Calculated properties

When B1 rubidium fluoride is calculated with DFT-r2SCAN, the unit cell dimension a is 5.660 Å. Measurements on it find a = 5.63 Å (NaCl structure, x-ray diffraction).
We ran DFT-PBE on bcc vanadium metal and found that its unit cell dimension a is 2.996 Å. When V (Im-3m) is measured, a = 3.03 Å (bcc).
When L12 FePd3 in Pm-3m is calculated with PBE0, the formation energy per atom is -0.33 eV/atom. Measurements on it find a formation enthalpy of -63.99 kJ/mol (high-temperature direct synthesis calorimetry).
We ran PBE+D3 on CaFe4Sb12 in Im-3 and found that its unit cell dimension a is 9.078 Å. As measured, it has a = 9.156 Å (powder X-ray diffraction).